With r2SCAN, we obtain for Lu3ZrTe4 [Pm-3m] a formation energy from the elements of -1.08 eV/atom.
With PET-OMat-S (machine-learned potential), we obtain for Al2Cu [P-3m1, no. 164] (+1% biaxial strain in the (0001) plane) a softest optical mode frequency at q = 0 (negative if unstable) of 111.3 1/cm.
With PBEsol, we obtain for GeSi [Cm, no. 8] (+3.6% biaxial strain in the (001) plane) an average in-plane stress (σxx + σyy)/2 (tensile > 0) of 5.312 GPa.
Calculations on CuK5Se3 [P-62m, no. 189] (+1.5% biaxial strain in the (0001) plane) with PBEsol yield an average volume per atom of 35.8 Å³ per atom.
With rev-vdW-DF2, we obtain for Mo4Se3Te5 [Pm] (-2% biaxial strain in the (001) plane) (remark: doubtful) a directionally averaged hole effective mass (harmonic mean) of 0.820 m_e and a strain-induced change in total energy of 10.68 meV per atom.
With PET-OMAD-S (machine-learned potential), we obtain for GaAlN2 [Ima2] an average volume per atom of 10.9 Å³ per atom.
Calculations on Fe5Mn3 [Cmm2, no. 35] with PBEsol yield a cell parameter a of 2.761 Å, a lattice constant b of 3.920 Å, a c-axis lattice parameter of 15.84 Å, a density ρ of 8.602 g/cm^3, an average nearest-neighbor distance ⟨dNN⟩ of 2.389 Å and a shortest center-to-vertex distance in the Fe coordination polyhedron of 2.397 Å.
With RPBE, we obtain for iron(II) selenide [P63mc, no. 186] (remark: not the ground state) a magnetic moment per atom of 1.82 μB per atom.
With GLLB-SC, we obtain for SiS2-type beryllium chloride a directionally averaged hole effective mass (harmonic mean) of 3.141 m_e.
Calculations on MoTa6 [C2/m, no. 12] (+1% uniaxial strain along [010]) with PBEsol yield a calculated VBM–CBM gap of 0.00 eV.
Calculations on Ag2SrTe4Zr [Cmm2, no. 35] with PBE yield a softest optical mode frequency at q = 0 (negative if unstable) of 39.90 1/cm.
Calculations on AlIn3Se4 [I-42m, no. 121] with PET-OMat-S (machine-learned potential) yield an average volume per atom of 27.9 Å³ per atom.
Calculations on In2Ga2Se3Te [P3m1] with SevenNet-0+D3(BJ) (machine-learned potential) yield a softest optical mode frequency at q = 0 (negative if unstable) of 15.49 1/cm.
With HSE06@PBE, we obtain for SSeZn2 [Cm, no. 8] a calculated direct band gap of 2.747 eV.
With LDA, we obtain for Co3NiSi8 [R-3m, no. 166] (-1% biaxial strain in the (0001) plane) a mean density of states in a window of roughly ±0.4 eV centred on EF of 0.255 states/eV per atom, a strain-induced change in total energy of 2.862 meV per atom and an average in-plane stress (σxx + σyy)/2 (tensile > 0) of -3.733 GPa.
In experiments on AlN (P63mc), the volume is 10.43 Å³/atom (diffraction). With PBEsol, we obtain for aluminum nitride [Pa-3, no. 205] an average volume per atom of 10.0 Å³ per atom.
Calculations on CrSi4W [Cmmm, no. 65] (-0.8% biaxial strain in the (001) plane) with WC yield a mean density of states in a window of roughly ±0.2 eV centred on EF of 0.105 states/eV per atom.
With vdW-DF-cx, we obtain for CdI2-type platinum diselenide (+1% biaxial strain in the (0001) plane) (remark: without LO-TO splitting) a highest Γ-point phonon frequency of 215 1/cm.
With PBE, we obtain for RuMnS4 [Cmmm] (remark: not the ground state) a magnetic moment per atom of 0.36 μB per atom.
Experiment gives Co (Fm-3m) a saturation moment per atom of 1.7 μB (fcc, approximate value). With PBEsol, we obtain for face-centered cubic cobalt a magnetic moment per atom of 1.63 μB per atom.
In the lab, unstrained NiAl (Pm-3m) shows a volume of 11.96 Å³/atom (diffraction). Calculations on B2 nickel monoaluminide (+1% uniaxial strain along [111]) with PET-OMAD-S (machine-learned potential) yield an average volume per atom of 11.8 Å³ per atom.
With GFN1-xTB (tight binding), we obtain for C2Ge2Si3Sn [R3m, no. 160] a mean density of states in a window of roughly ±0.2 eV centred on EF of 0.218 states/eV per atom.
Calculations on silver indium telluride [R3m, no. 160] with PBEsol yield a mean density of states in a window of roughly ±0.2 eV centred on EF of 0.183 states/eV per atom.
With PBEsol+D3(BJ), we obtain for Ga3AsSb2 [I-4m2] (remark: without LO-TO splitting) a highest Γ-point phonon frequency of 251 1/cm.
Calculations on AlCu [P-1, no. 2] (-2% uniaxial strain along [001]) with r2SCAN yield a longest Al bond length in the first coordination shell of 3.064 Å and a mean ε_trans of 0.570 %.
With r2SCAN+D3(BJ), we obtain for Ga8S2Se3Te3 [Pm, no. 6] a calculated direct band gap of 0.886 eV.
In experiments on Na2La2Ti3O10 (I4/mmm) at ambient pressure, the band gap is 3.5 eV (powder). With HSE06, we obtain for Na2La2Ti3O10 [I4/mmm] (at 8 GPa) a calculated VBM–CBM gap of 3.56 eV.
With PBE, we obtain for tantala [I4/mmm, no. 139] a relative energy vs. the Pmm2 polymorph of 73.08 meV per atom.
With PBEsol, we obtain for Er3AlN [Pm-3m] a mean density of states in a window of roughly ±0.2 eV centred on EF of 2.507 states/eV per atom, a spin polarisation near the Fermi level of -86.40 % and a largest on-site spin moment of 2.559 Bohr magnetons.
Calculations on NbO6Pb2Ti [P4/mmm, no. 123] with LDA yield a mean density of states in a window of roughly ±0.2 eV centred on EF of 0.229 states/eV per atom.
With AM05, we obtain for Be3O3SZn [Pm, no. 6] an average volume per atom of 10.0 Å³ per atom.
With r2SCAN, we obtain for As3CsHgO6 [R3, no. 146] (+2% biaxial strain in the (0001) plane) a cell parameter a of 9.998 Å, a c-axis lattice parameter of 7.906 Å, a density ρ of 4.763 g/cm^3, an average nearest-neighbor distance ⟨dNN⟩ of 1.906 Å, a shortest center-to-vertex distance in the O coordination polyhedron of 1.685 Å and a longest O bond length in the first coordination shell of 1.824 Å.